First-principles data

| Formula | Symmetry | System | experiment | Functional | Result |
|---|---|---|---|---|---|
| AuCaSrSb | No. 216 | - | - | GW (G0W0@HSE06) | calculated lowest direct bandgap 0.756 eV |
| MgGeO3 ilmenite | - | - | MgGeO3 (Pbca): optical gap = 5.68 eV (polycrystal, 295 K, diffuse reflectance) | r²SCAN | calculated lowest direct bandgap 4.827 eV |
| ordered In0.4Ga0.6N | No. 119 | - | In0.4Ga0.6N (alloy, P63mc): band gap = 2.05 eV (film, optical transmission) | r2SCANh | calculated lowest direct bandgap 1.477 eV |
| SnCuScS3 | No. 11 | - | - | HSEsol | calculated lowest direct bandgap 1.996 eV |
| BiAuBa2 | No. 225 | keeping the Ba2AuSb lattice | - | evGW0@r2SCAN | calculated lowest direct bandgap 1.282 eV |
| orthorhombic NbKO3 | - | - | - | HSE06 | calculated lowest direct bandgap 4.372 eV |
| cubic Hf3N4 | - | -3% uniaxial deformation along [110] | unstrained Hf3N4 (cubic Th3P4 type, I-43d): band gap = 1.8 eV (nearly direct; spectroscopy combined with theory, soft X-ray spectroscopy) | rMGGAC | calculated lowest direct bandgap 1.458 eV |
| InRb2CsBr4 | No. 10 | +2.4% uniaxial deformation along [010] | - | HSE06 | calculated lowest direct bandgap 4.102 eV |
| TaRbO3 | No. 221 | keeping the KTaO3 lattice | - | PBEsol | calculated lowest direct bandgap 2.496 eV |
| ZnTe | No. 160 | - | ZnTe (F-43m): band gap = 2.26 eV | PBEsol | calculated lowest direct bandgap 1.249 eV |
| rock-salt CaO | No. 225 | - | smallest direct gap = 6.88 eV (NaCl type, single crystal, 2 K, direct gap at X point) | HSE12 | calculated lowest direct bandgap 6.258 eV |
| Ba2SeTe | R3m | - | - | HSE06 | calculated lowest direct bandgap 3.006 eV; energy per atom referenced to the R-3m structure 86.35 meV/atom |
| ZrOTe | No. 129 | - | - | WC | calculated lowest direct bandgap 0.854 eV |
| Bi2Sb2S3Se3 | No. 160 | - | - | HSE06+D3(BJ) | calculated lowest direct bandgap 0.725 eV; hole effective mass m_h* harmonically averaged over directions 0.406 m0 |
| GeSi5 | No. 119 | - | - | HISS | calculated lowest direct bandgap 1.456 eV |
| TiZn2O4 | No. 164 | - | TiZn2O4 (cubic inverse spinel, Fd-3m): optical gap = 3.56 eV (direct Tauc plot, phase assigned within multiphase powder, diffuse reflectance Tauc plot) | PBEsol | calculated lowest direct bandgap 3.026 eV |
| HfSeTe | No. 216 | - | - | HSE06 | calculated lowest direct bandgap 0.282 eV |
| MgSn2O5 | Cmcm | - | - | HSE06 | calculated lowest direct bandgap 3.771 eV |
| FeOCl-type ZrNBr | - | - | - | TASK | calculated lowest direct bandgap 2.581 eV |
| BeLiP | No. 216 | - | - | LDA | calculated lowest direct bandgap 2.624 eV |
| HgK2SiSSe3 | No. 8 | - | - | DD-RSH-CAM | calculated lowest direct bandgap 2.630 eV |
| rhombohedral AlLaO3 | No. 167 | - | band gap = 5.5 eV (rhombohedral perovskite, single crystal, 300 K, VUV optical absorption) | PBEsol | calculated lowest direct bandgap 3.977 eV |
| PbBeN2 | No. 122 | keeping the BeGeN2 lattice | - | HSE06 | calculated lowest direct bandgap 1.616 eV |
| B4PAs2Sb | R3m | +0.5% biaxial strain in the (11-20) plane | - | r2SCANh | calculated lowest direct bandgap 2.391 eV; strain-induced change in total energy 0.786 meV/atom; mean in-plane stress (negative in compression) 1.764 GPa |